{"formula": "U2NiP", "sg": "Pnma, No. 62", "xc": "DFT-r2SCAN", "V/N [Å^3/atom]": 19}
{"formula": "CsFeTi2Te2", "sg": "P4/mmm", "xc": "DFT-r2SCAN", "V/N [Å^3/atom]": 29}
{"formula": "CuCoF6", "sg": "P21/c", "xc": "r²SCAN+U", "V/N [Å^3/atom]": 12}
{"formula": "Cu3Mg2SbO6", "sg": "C2/m, No. 12", "xc": "DFT-r2SCAN", "V/N [Å^3/atom]": 12}
{"formula": "Mn7O12", "sg": "P-1", "xc": "r²SCAN+U", "V/N [Å^3/atom]": 11}
{"formula": "Bi2WO6", "sg": "Aea2", "case": "no spin", "measured": "Bi2WO6 (Pca21): volume 13.53 Å³/atom (296 K, diffraction)", "xc": "DFT-r2SCAN", "V/N [Å^3/atom]": 14}
{"formula": "La5Pt3", "sg": "I4/mcm, No. 140", "xc": "DFT-PBE", "V/N [Å^3/atom]": 28}
{"formula": "NiRhO4", "sg": "P2/m, No. 10", "xc": "DFT-r2SCAN", "V/N [Å^3/atom]": 10}
{"formula": "Ti2MoGe6", "sg": "C222, No. 21", "xc": "DFT-r2SCAN", "V/N [Å^3/atom]": 15}
{"formula": "K2NiO3", "sg": "Cmcm", "xc": "r²SCAN+U", "V/N [Å^3/atom]": 18}
{"formula": "ThMo6As2S6", "sg": "R-3, No. 148", "xc": "DFT-r2SCAN", "V/N [Å^3/atom]": 19}
{"formula": "Bi2S11", "sg": "Pmn21, No. 31", "xc": "DFT-r2SCAN", "V/N [Å^3/atom]": 31}
{"formula": "L21 Ni2CuSb", "xc": "DFT-r2SCAN", "V/N [Å^3/atom]": 13}
{"formula": "U3BiN", "sg": "Pm-3m, No. 221", "xc": "r²SCAN+rVV10", "V/N [Å^3/atom]": 23}
{"formula": "Cs3La3Sb4", "sg": "I-43d, No. 220", "xc": "r²SCAN+rVV10", "V/N [Å^3/atom]": 42}
{"formula": "AgAl3S5", "sg": "P3m1, No. 156", "xc": "r²SCANh", "V/N [Å^3/atom]": 20}
{"formula": "SrCaZn2Ga2", "sg": "P-3m1, No. 164", "case": "spin-restricted", "xc": "DFT-r2SCAN", "V/N [Å^3/atom]": 23}
{"formula": "Mn4GeAs3", "sg": "Pmm2", "xc": "DFT-r2SCAN", "V/N [Å^3/atom]": 17}
{"formula": "FeRuI6", "sg": "P-31m, No. 162", "xc": "r²SCAN+U", "V/N [Å^3/atom]": 38}
{"formula": "Ba3Co2O6(O2)", "sg": "P2/m, No. 10", "xc": "r²SCAN+U", "V/N [Å^3/atom]": 14}
{"formula": "RbTl4Cl5", "sg": "Cmcm, No. 63", "xc": "r²SCAN+rVV10", "V/N [Å^3/atom]": 30}
{"formula": "RePdPt7Pb", "sg": "I4/mmm", "xc": "DFT-r2SCAN", "V/N [Å^3/atom]": 16}
{"formula": "Ni6Al3Si", "sg": "R3m, No. 160", "xc": "DFT-r2SCAN", "V/N [Å^3/atom]": 11}
{"formula": "LiMg3Mn2H12", "sg": "P-4m2, No. 115", "xc": "DFT-r2SCAN", "V/N [Å^3/atom]": 8}